First-principles data

KBrF2 (P63/mmc) by evGW@r2SCAN → computed minimum direct energy gap 7.943 eV
BaSrAuP (F-43m) by HSE06 hybrid DFT → computed minimum direct energy gap 1.351 eV, harmonic mean of the directional hole effective masses 0.243 m_0, G_Hill 23.71 GPa, polycrystalline Young's modulus (Hill) 60.06 GPa, elastic constant C11 94.59 GPa, elastic constant C12 17.06 GPa
BaCaBeSb2 (Cmc21), +1.6% biaxial strain parallel to (100), zero out-of-plane strain by GGA-PBEsol (remark: doubtful: the gap is so narrow that the bands may be crossed or inverted) → computed minimum direct energy gap 0.391 eV
GeAs4STe6 (P-3m1) by HSE06 hybrid DFT → computed minimum direct energy gap 0.589 eV
GaAl3N2P2 (Pm), +3% uniaxial strain along [001] by revM06 → computed minimum direct energy gap 3.002 eV
Mg3HgS4 (P-43m), +3% biaxial strain in the (110) plane, other dimensions held by DD-r2SCANH+SOC → computed minimum direct energy gap 3.373 eV
Si4S7O (P1) by MS1 → computed minimum direct energy gap 3.539 eV
Al3BP4 (R3m) by HSE06 hybrid DFT → computed minimum direct energy gap 1.979 eV
ordered ZrPtGe0.5Si0.5 (R3m) by GLLB-SC → computed minimum direct energy gap 2.057 eV
YWN3 (Pm), -1.2% biaxial strain in the (001) plane by r2SCAN meta-GGA → computed minimum direct energy gap 1.115 eV
ordered Ba0.5Sr0.5HfO3 (R3), P = 2.5 GPa by SCAN+rVV10 → computed minimum direct energy gap 5.128 eV
TaNO (C2/m), -1.2% biaxial strain parallel to (100) by mTASK → computed minimum direct energy gap 3.326 eV; vs experiment: unstrained TaNO (C2/m): smallest direct gap = 2.59 eV (powder, optical)
Au2HPS4 (P1), +3% biaxial strain parallel to (001) by HSE06 hybrid DFT → computed minimum direct energy gap 3.284 eV
BaSiP2O8 (C2/m) by B3LYP → computed minimum direct energy gap 7.767 eV
ZrGeO4 (Cmmm), -0.75% biaxial strain in the (010) plane by revM11 → computed minimum direct energy gap 8.992 eV
AlPSSe3 (P1) by DSH → computed minimum direct energy gap 3.185 eV